{"compound": "Ga2Al3N5", "space_group": "Imm2, orthorhombic", "method": "HSE06+BSE", "refractive index at 589 nm with excitons": 2.277}
{"compound": "NaS8", "space_group": "Cm", "system": "at 1.5 GPa", "method": "HSE06", "calculated band gap [eV]": 0.00}
{"compound": "L10 VRh", "system": "uniaxial [100] strain of +1%", "method": "LDA", "volume [Å³/atom]": 13.0, "experiment": "unstrained VRh (P4/mmm): volume 13.58 Å³/atom (diffraction)"}
{"compound": "Al4SnC2Se", "space_group": "P-6m2, hexagonal", "system": "lattice parameters set to Sc4SnC2Se values", "method": "optB86b-vdW", "density of states within about 0.2 eV of the Fermi level [states/eV per atom]": 0.203}